formula; symmetry; case; method; remark; result; measured
Al2CuPt2CoMo2; P-4m2, tetragonal; -; DFT (PBEsol); -; volume 14 Å³/atom; -
GaIn3BSb5; R3m, rhombohedral; -; PET-OMat-S (machine-learned potential); -; heat of formation 0.1 eV per atom; -
Al2Co3; P4/mmm, tetragonal; -; DFT (PBEsol); -; "electronic DOS in a window of about ±0.2 eV centered on the Fermi energy 0.678 states/eV per atom; spin polarization P close to the Fermi level -28.66 %; largest atomic spin magnetic moment 1.780 μ_B; MAE per atom (> 0 for easy axis) -0.018 meV atom⁻¹; E_MCA/V (easy axis positive) -0.252 MJ/m³; orbital magnetic moment μL of the most magnetic species 0.025 μ_B"; -
SnGe2SeTe2; P-3m1, trigonal; -; PET-MAD-S 1.6 (machine-learned potential); -; incompressibility 47 GPa; -
NiCo3; P6_3/mmc, hexagonal; -0.8% uniaxial strain along [1-100]; PBEsol+DMFT; -; "largest lasting magnetic moment of any d shell in the paramagnetic regime 0.842 μ_B; max. instantaneous d moment 1.621 μ_B; m*/m_band 2.316"; -
In5PtHf; P4/mmm, tetragonal; -; MS-B86bl; -; volume 22 Å³/atom; -
SnTa2O6; C2/c, monoclinic; -4.5% biaxial strain in the (010) plane; PET-OMAD-S (machine-learned potential); -; volume 12 Å³/atom; unstrained SnTa2O6 (Cc): volume = 12.85 Å³/atom (diffraction)
ZnAu5; P-62m, hexagonal; -1.5% uniaxial strain along [0001], other dimensions held; PET-OMat-S (machine-learned potential); -; "elastic strain energy 2.194 meV atom⁻¹; stress along the uniaxial loading direction (positive for tension) -2.699 GPa"; -
Sn2Zn2As3P; C2, monoclinic; -; PET-OMat-S (machine-learned potential); -; incompressibility 55 GPa; -
Zn2MnMgN; P4/mmm, tetragonal; on the lattice of MgMnNi2N; DFT (PBEsol); -; magnetic moment per atom 0.3 μ_B/atom; -
La6BiSbS6; Cm; -; HSE06 hybrid DFT; -; calculated energy gap 1.4 eV; -
Co2Ca2O5; P4/mmm, tetragonal; -; r2SCAN meta-GGA; not the ground state; calculated energy gap 0.0 eV; -
Ag4Sc5Si; P4/mmm, tetragonal; -; OFR2; -; heat of formation -0.3 eV per atom; -
Ag2SiS3; P2_1/c, monoclinic; -; DFT (PBEsol); -; volume 20 Å³/atom; -
Al2InAs3; Cm, monoclinic; Imm2 order; SCAN0; -; "strong-absorption onset (α = 10 μm⁻¹) 3.718 eV; optical reflectance for 589 nm light 24.43 %; refractive index n (λ = 589 nm) 2.955; extinction coefficient κ (λ = 589 nm) 0.000; refractive index n (λ = 193 nm) 2.171; extinction coefficient κ (λ = 193 nm) 2.765"; -
ZrHfS2Te2; -; free-standing 2D crystal, +1% uniaxial strain in its plane, at right angles to a shortest lattice vector; DFT (PBEsol); -; lowest q = 0 optical phonon frequency ν_opt (minus sign if imaginary) 61.33 cm-1; -